| formula | space group | case | measured | functional | remark | result |
|---|---|---|---|---|---|---|
| K2NiF4-type Ca2SiO4 | - | vanadium substitutional on Si, 1 in 9 | - | HSE06 | - | lattice constant a 3.593 Å; lattice constant c 11.62 Å; mean distance from the doped site to its 6 nearest neighbours 1.887 Å; change in volume per atom 1.472 % |
| Pb3O4 | P42/mbc | As substituting for Pb (6-fold site), 1 in 12 | - | r²SCAN | - | lattice constant a 8.803 Å; lattice constant c 6.581 Å; mean distance from the doped site to its 6 nearest neighbours 1.867 Å; change in volume per atom -2.955 % |
| hexagonal ZrO | P-62m | - | - | r²SCAN | - | lattice constant a 5.284 Å; lattice constant c 3.194 Å |
| Y2ZnMnO6 | No. 12 | Sb_{Mn} center, 1 in 4 | - | HSE06 | - | lattice constant a 9.516 Å; lattice constant b 5.360 Å; lattice constant c 5.358 Å; mean distance from the doped site to its 6 nearest neighbours 1.961 Å; change in volume per atom 3.977 % |
| Si3C2Ge | P-4m2 | - | - | r²SCAN | - | lattice constant a 3.288 Å; lattice constant c 14.65 Å |
| LaOs4As12 | Im-3 | - | a = 8.544 Å (filled skutterudite) | r²SCAN | - | lattice constant a 8.578 Å |
| ordered Hf0.5Ti0.5Ag | No. 99 | - | - | r²SCAN | - | lattice constant a 3.348 Å; lattice constant c 6.456 Å |
| Al10Ge2O19 | No. 36 | N_{O} center (site 15 of 15), 1 in 38 | - | HSE06 | - | lattice constant a 5.870 Å; lattice constant b 30.62 Å; lattice constant c 7.758 Å; mean distance from the doped site to its 3 nearest neighbours 1.885 Å; change in volume per atom 0.602 % |
| La2Ir3AgGa4 | No. 115 | - | - | r²SCAN | - | lattice constant a 4.311 Å; lattice constant c 10.44 Å |
| RuCo7Ni4 | No. 156 | Ag_{Ni} center (site 4 of 4), 25% Ag | - | GGA-PBEsol | - | lattice constant a 2.533 Å; lattice constant c 24.31 Å; mean distance from the doped site to its 12 nearest neighbours 2.641 Å; change in volume per atom 5.264 % |
| K2PbZrSe4 | P2/m | - | - | r²SCAN | - | lattice constant a 7.464 Å; lattice constant b 4.138 Å; lattice constant c 7.874 Å |
| BaIn4Sb2 | No. 12 | - | - | GGA-PBEsol | - | lattice constant a 11.91 Å; lattice constant b 5.088 Å; lattice constant c 8.938 Å |
| Ba3NiN2O | No. 123 | Cl_{O} center, 1 in 4 | - | r²SCAN | - | lattice constant a 4.091 Å; lattice constant c 9.191 Å; mean distance from the doped site to its 6 nearest neighbours 3.054 Å; change in volume per atom 2.480 % |
| MgMn5O8 | No. 119 | Fe_{Mn} center (site 1 of 2), 1 in 10 | - | r²SCAN | not the ground state | lattice constant a 5.740 Å; lattice constant c 9.384 Å; mean distance from the doped site to its 4 nearest neighbours 1.987 Å; change in volume per atom -0.645 % |
| ordered Mg0.5Cd0.25Zn0.25O | No. 121 | Cu_{Cd} center, 1 in 8 | - | r²SCAN | - | lattice constant a 4.680 Å; lattice constant c 9.256 Å; mean distance from the doped site to its 4 nearest neighbours 2.007 Å; change in volume per atom -1.034 % |
| Sn2GeSi | I212121 | P substituting for Sn (next to 2 Ge and 2 Sn), 1 in 16 | - | r²SCAN | - | lattice constant a 6.054 Å; lattice constant b 6.060 Å; lattice constant c 11.93 Å; mean distance from the doped site to its 4 nearest neighbours 2.575 Å; change in volume per atom -1.420 % |
| Ba6Mg5Ag | No. 65 | - | - | r²SCAN | - | lattice constant a 6.122 Å; lattice constant b 18.47 Å; lattice constant c 8.594 Å; density 3.599 g/cm³; mean distance to the nearest neighbour 3.663 Å; shortest distance between two atoms 3.616 Å |
| FeB-type HfSi | - | - | a = 6.889, b = 3.772, c = 5.223 Å (diffraction, on the paper's own axes), density = 10.27 g/cm³ (FeB type) | r²SCAN | - | lattice constant a 6.864 Å; lattice constant b 3.769 Å; lattice constant c 5.221 Å; density 10.16 g/cm³; mean distance to the nearest neighbour 2.575 Å; shortest distance between two atoms 2.451 Å |
| CsPbAs | Cm | Rb substituting for Cs, 1 in 12 | - | r²SCAN | - | lattice constant a 7.585 Å; lattice constant b 4.389 Å; lattice constant c 7.290 Å; mean distance from the doped site to its 3 nearest neighbours 3.418 Å; change in volume per atom -0.509 % |
| ordered KNaSe0.5Te0.5 | No. 99 | - | - | HSE06 | - | lattice constant a 4.897 Å; lattice constant c 8.035 Å |
| La2Pd4InSi3 | P-4m2 | Au substituting for Pd (site 3 of 3), 1 in 16 | - | r²SCAN | - | lattice constant a 4.316 Å; lattice constant c 10.44 Å; mean distance from the doped site to its 5 nearest neighbours 2.674 Å; change in volume per atom 0.414 % |
| PtNi3 | P63/mmc | Li substituting for Ni, 1 in 18 | - | GGA-PBEsol | - | lattice constant a 5.094 Å; lattice constant c 4.145 Å; mean distance from the doped site to its 12 nearest neighbours 2.546 Å; change in volume per atom -0.093 % |
| La2Zn3Ge | No. 25 | - | - | r²SCAN | - | lattice constant a 4.232 Å; lattice constant b 4.331 Å; lattice constant c 7.677 Å |
| MnPdTe4 | No. 10 | - | - | GGA-PBEsol | - | lattice constant a 5.385 Å; lattice constant b 3.888 Å; lattice constant c 6.842 Å; density 7.789 g/cm³; mean distance to the nearest neighbour 2.622 Å; mean distance from Pd to its 6 nearest neighbours 2.690 Å |
| Ag5Sn | R32 | - | - | r²SCAN | - | lattice constant a 5.111 Å; lattice constant c 14.49 Å |
| Ta6Mo | No. 139 | vanadium substitutional on Ta (site 2 of 3), 1 in 30 | - | r²SCAN | - | lattice constant a 3.261 Å; lattice constant c 23.05 Å; mean distance from the doped site to its 8 nearest neighbours 2.789 Å; change in volume per atom -0.689 % |
| Au2InSn | No. 59 | - | - | r²SCAN | - | lattice constant a 4.296 Å; lattice constant b 5.646 Å; lattice constant c 7.416 Å; density 11.59 g/cm³; mean distance to the nearest neighbour 2.823 Å; shortest distance between two atoms 2.803 Å |
| Cs2PdHgBr6 | No. 139 | - | - | HSE06 | - | lattice constant a 8.010 Å; lattice constant c 11.44 Å |
| ScNbPd6 | No. 123 | Au_{Pd} center (next to 4 Nb and 8 Pd), 1 in 24 | - | r²SCAN | - | lattice constant a 3.956 Å; lattice constant c 7.938 Å; mean distance from the doped site to its 12 nearest neighbours 2.802 Å; change in volume per atom 0.584 % |
| Ni3Sb4O6F6 | No. 217 | S_{O} center, 1 in 12 | - | HSE06 | not the ground state | lattice constant a 8.223 Å; mean distance from the doped site to its 3 nearest neighbours 2.331 Å; change in volume per atom 3.494 % |
| La2Au4GaSi3 | No. 115 | - | - | r²SCAN | - | lattice constant a 4.379 Å; lattice constant c 10.39 Å |
| BaVSnF6 | No. 1 | - | - | GGA-PBEsol | - | lattice constant a 4.958 Å; lattice constant b 5.469 Å; lattice constant c 5.619 Å |